{"formula": "intermetallic IrNi5", "sg": "P-62m, no. 189", "xc": "GGA-PBEsol", "lattice parameter along the a axis [Å]": 4.333, "c-axis length [Å]": 4.105, "volumetric mass density [g/cc]": 12.08, "mean NN distance [Å]": 2.496, "minimum atomic pair distance r_min [Å]": 2.491}
{"formula": "GaBiTeO6(11-20)", "sg": "P312, no. 149", "case": "t_film = 7.8 Å", "xc": "HSE", "mean NN distance [Å]": 1.914, "z_max − z_min of the slab's atomic positions [Å]": 7.111, "minimum atomic pair distance r_min [Å]": 1.827}
{"formula": "intermetallic Ta2WMn(100)", "sg": "Pmma, no. 51", "case": "t_film = 8.9 Å", "xc": "HSE", "WF [eV]": 4.79}
{"formula": "InGaBi2", "case": "(110) film, about 13 Å thick (on the ordered crystal's own axes), with Sb for the outermost Bi", "xc": "HSE03", "WF [eV]": 4.17}
{"formula": "intermetallic Zr3Pd2Zn", "sg": "P4mm, no. 99", "xc": "TM", "N(E) within ~0.4 eV of EF [states/eV per atom]": 0.824}
{"formula": "Mg4Ag3", "sg": "R-3", "case": "neutral Ag vacancy, 28-atom cell, Ag-rich", "xc": "vdW-DF-cx", "remark": "doubtful: it includes the strain energy of another functional's geometry", "formation energy [eV]": 0.97}
{"formula": "magnesium scandium manganese sulfide Mg2Sc3MnS8", "sg": "R-3m, no. 166", "case": "Bi substituting for Mg (BiMg), on 1 of 4 sublattice sites", "xc": "HSE", "remark": "doubtful: it includes the strain energy of another functional's geometry", "substitutional energy [eV]": 2.30}
{"formula": "tungsten vanadium iridium oxide WV2IrO8", "sg": "Imm2, no. 44", "xc": "GGA-PBEsol", "N(E) within ~0.4 eV of EF [states/eV per atom]": 0.356, "spin polarization around the Fermi energy [%]": 55.03, "Hill shear modulus [GPa]": 98.85, "Hill-averaged Young's modulus [GPa]": 260.5, "highest spin magnetic moment among all atomic sites [μ_B]": 0.943, "Poisson's ratio (Voigt–Reuss–Hill average)": 0.318}
{"formula": "VMo2CrN4", "sg": "P-6m2", "case": "Ti substituting for Mo, 1 in 8", "xc": "r²SCAN", "N(E) within ~0.4 eV of EF [states/eV per atom]": 0.447}
{"formula": "CoBr2", "sg": "P-3m1", "xc": "HSE12", "highest spin magnetic moment among all atomic sites [μ_B]": 2.687, "experiment": "ordered moment = 2.8 μB (for Co, neutron diffraction)"}
{"formula": "intermetallic Ti3Ta(100)", "sg": "Imm2, no. 44", "case": "t_film = 4.2 Å", "xc": "HSE", "N(E) within ~0.2 eV of EF [states/eV per atom]": 0.442}
{"formula": "Si2N2O", "sg": "Cmc21", "xc": "GGA-PBEsol", "formation energy [eV/atom]": -1.77, "experiment": "formation enthalpy = -888 kJ/mol (powder, 298.15 K, Knudsen-cell mass spectrometry)"}
{"formula": "scandium bismuth selenide ScBiSe", "sg": "P4/nmm, no. 129", "xc": "r²SCAN", "mean atomic volume [A^3/atom]": 25.7}
{"formula": "Ge2N2O", "sg": "Cmc21, no. 36", "case": "Re substituting for Ge (ReGe), 25% Re doping", "xc": "r²SCAN", "remark": "doubtful", "calculated largest energy gap near the Fermi level [eV]": 1.614}
{"formula": "rubidium gold sulfide RbAuS2", "sg": "P4/mbm, no. 127", "xc": "GGA-PBEsol", "mean atomic volume [A^3/atom]": 26.0}
{"formula": "zinc indium aluminum oxide Zn2In3AlO8", "sg": "R-3m, no. 166", "case": "neutral Al-on-In antisite defect (AlIn), 28-atom host supercell, chemical potentials taken from the elemental phases", "xc": "DFT-LDA", "remark": "doubtful: it includes the strain energy of another functional's geometry", "formation energy [eV]": -3.59}
{"formula": "In3Si3PTe8", "sg": "P1, no. 1", "case": "closely spaced dopants", "xc": "vdW-DF-cx", "remark": "doubtful: it includes the strain energy of another functional's geometry", "binding energy Eb of the defect pair (negative for attraction) [eV]": 0.064}
{"formula": "intermetallic SrPt2CuGa(100)", "sg": "I-4m2, no. 119", "case": "t_film = 6.3 Å", "xc": "MS-PBEl", "remark": "doubtful", "N(E) within ~0.2 eV of EF [states/eV per atom]": 0.379}
{"formula": "Ti", "sg": "P6/mmm", "xc": "DFT-LDA", "N(E) within ~0.2 eV of EF [states/eV per atom]": 1.031, "mean Fermi velocity ⟨vF⟩ [10⁵ m/s]": 2.243}
{"formula": "GaAl5As2Sb4", "sg": "P3m1", "case": "neutral As-on-Sb antisite (site 4 of 4), 48-atom cell", "xc": "GGA-PBEsol", "calculated largest energy gap near the Fermi level [eV]": 0.202, "calculated ε(lowest unoccupied) − ε(highest occupied) [eV]": 0.202}
{"formula": "intermetallic SrRh2Sn2(101)", "sg": "I4/mmm, no. 139", "case": "t_film = 8.2 Å", "xc": "HSE", "calculated band gap Eg [eV]": 0.00}
{"formula": "cadmium tin oxide CdSnO3", "sg": "Pnma, no. 62", "case": "(100) face, t_film = 11.2 Å", "xc": "GGA-PBEsol", "specific surface energy [J/m²]": 1.21}
{"formula": "intermetallic CeRu4Sn6(001)", "sg": "I-42m, no. 121", "case": "t_film = 9.7 Å", "xc": "HSE", "remark": "doubtful", "WF [eV]": 4.66}
{"formula": "yttrium nickel fluoride YNiF5", "sg": "C2/c, no. 15", "case": "(100) face, t_film = 8.1 Å", "xc": "PET-OMat-S (machine-learned potential)", "remark": "not the ground state", "specific surface energy [J/m²]": 0.88}
{"formula": "GeAl2O4", "sg": "Ama2, no. 40", "case": "Cd substituting for Al (CdAl), on 1 of 12 sublattice sites", "xc": "MS0", "M_tot per cell [μ_B]": 1, "highest spin magnetic moment among all atomic sites [μ_B]": 0.351}
{"formula": "intermetallic NiSn(10-10)", "sg": "P63/mmc, no. 194", "case": "t_film = 13.6 Å", "xc": "vdW-DF2", "remark": "doubtful: it includes the strain energy of another functional's geometry", "specific surface energy [J/m²]": 0.94}
{"formula": "intermetallic V5Cr4(110)", "sg": "I4/mmm, no. 139", "case": "t_film = 12.3 Å", "xc": "r²SCAN", "WF [eV]": 4.91}
{"formula": "intermetallic TaIr2(010)", "sg": "Cmmm, no. 65", "case": "t_film = 12.0 Å", "xc": "SCAN+rVV10", "WF [eV]": 5.30}
{"formula": "thallium iron bromide TlFeBr4", "sg": "Pnna, no. 52", "case": "(001) face, t_film = 10.1 Å", "xc": "r²SCAN", "remark": "not the ground state", "CBM depth below vacuum [eV]": 5.46}
{"formula": "PtTaSe3Te", "sg": "Cm, no. 8", "case": "2D sheet, layer count 2", "xc": "r²SCAN+D3(BJ)", "remark": "doubtful", "WF [eV]": 4.37}
{"formula": "potassium tin bromide KSnBr3", "sg": "Cmcm, no. 63", "case": "(100) face, t_film = 8.6 Å", "xc": "GGA-PBEsol", "mean NN distance [Å]": 2.838, "z_max − z_min of the slab's atomic positions [Å]": 6.784, "minimum atomic pair distance r_min [Å]": 2.687}
{"formula": "Zn2CuP2O8", "sg": "P-1, no. 2", "case": "neutral vacancy on the O sublattice (VO) (site 3 of 4), supercell of 26 atoms", "xc": "GGA-PBEsol", "M_tot per cell [μ_B]": 2, "highest spin magnetic moment among all atomic sites [μ_B]": 0.617}